1. orthorhombic CdZn2STe2 (#21): MACE-MPA-0 (machine-learned potential) bulk modulus 53 GPa
2. tetragonal YPd4Sb2 (#136): DFT-PBEsol bulk modulus 137 GPa
3. rock-salt germanium selenide (#225): DFT (LDA) bulk modulus 73 GPa; vs measured: GeSe (Pnma): bulk modulus = 37.9 GPa
4. monoclinic HfSbSe4 (#12): rVV10 bulk modulus 35 GPa
5. SrMgZnGa2 (I-4m2): DFT-PBEsol bulk modulus 51 GPa
6. orthorhombic Ba2SnPbRh2Ge4 (#38): PET-OMat-S (machine-learned potential) bulk modulus 67 GPa
7. Sc2I3 (C2/m): rVV10 bulk modulus 20 GPa
8. trigonal Ba3YHf2O9 (#164): hybrid DFT (HSE06) bulk modulus 142 GPa
9. tetragonal Ti5Ru4Al (#123): PET-MAD-S 1.6 (machine-learned potential) bulk modulus 152 GPa
10. monoclinic Ba3Ga2 (#15): PET-OMat-S (machine-learned potential) bulk modulus 19 GPa
11. orthorhombic Ag4CuPd5 (#38): SevenNet-0 (machine-learned potential) bulk modulus 121 GPa
12. orthorhombic TaNb5Ru6 (#71): MACE-MPA-0 (machine-learned potential) bulk modulus 236 GPa
13. In4GaPSb4 (Cm): PET-OMat-S+D3(BJ) (machine-learned potential) bulk modulus 46 GPa
14. monoclinic Pb4SnSTe4 (#8): PET-OMAD-S (machine-learned potential) bulk modulus 43 GPa
15. Y3Ru2In (P4/mmm): DFT-PBEsol bulk modulus 96 GPa
16. rhombohedral Sc4IrNi2Cu (#166): PET-OMat-S (machine-learned potential) bulk modulus 110 GPa
17. monoclinic Mg2CdZnSe4 (#8): DFT-PBEsol bulk modulus 52 GPa
18. La3Ti2N6 (I4/mmm): DFT-PBEsol bulk modulus 167 GPa
19. tetragonal Ti4Mo2CoNi (#139): EAM (force field) bulk modulus 141 GPa
20. cubic TiRuIrAl (#216): MACE-MPA-0 (machine-learned potential) bulk modulus 253 GPa
21. orthorhombic Hg3TeSe2 (#36): PET-OMAD-S (machine-learned potential) bulk modulus 45 GPa
22. TiVSn2S8 (P2/m): rVV10 bulk modulus 42 GPa
23. monoclinic SnGeSb3O10 (#5): SevenNet-l3i5 (machine-learned potential) bulk modulus 110 GPa
24. rhombohedral RhPtCu2 (#160): DFT-PBEsol bulk modulus 226 GPa